Computed values

Within mTASK, ZrHf<sub>2</sub>S<sub>2</sub>Se<sub>4</sub> (space group P3m1) is found to have a calculated minimum direct energy gap of 1.802 eV.
Within hybrid DFT (HSE06), Ag<sub>2</sub>CdGeSeTe<sub>3</sub> (space group Cm) (+1% uniaxial strain parallel to [100]) is found to have a calculated minimum direct energy gap of 0.589 eV, an energy relative to the unstrained structure of 0.403 meV atom⁻¹ and a σ<sub>uniaxial</sub> (tensile > 0) of 0.433 GPa.
Within vdW-DF3-opt2, Li<sub>3</sub>YSc<sub>2</sub>S<sub>3</sub>Te<sub>3</sub> (space group P31m) (biaxially strained by -0.8% in the (10-10) plane) is found to have a calculated minimum direct energy gap of 1.502 eV.
TlAuI<sub>2</sub> (space group C2/m) (-0.5% uniaxial strain parallel to [001]) was studied in DD-r²SCANH, where its calculated minimum direct energy gap equals 3.564 eV.
KN<sub>3</sub> (space group P4/mmm) (cell parameters taken from RbN<sub>3</sub>) was studied in DFT (r2SCAN), where its calculated minimum direct energy gap equals 4.081 eV.
In experiments on GaAl2N3 (alloy, P63mc), the band gap is 4.87 eV (film, optical transmittance and reflectance). Within GLLB-SC, GaAl2N3 (space group Immm) (+1.5% biaxial strain in the (010) plane) is found to have a calculated minimum direct energy gap of 4.686 eV.
Within hybrid DFT (HSE06), TlNbOBr4 (space group C2) (at 4 GPa) is found to have a calculated minimum direct energy gap of 1.791 eV.
Within rSCAN, CsK<sub>2</sub>Au<sub>3</sub> (space group P4/mmm) is found to have a calculated minimum direct energy gap of 1.444 eV.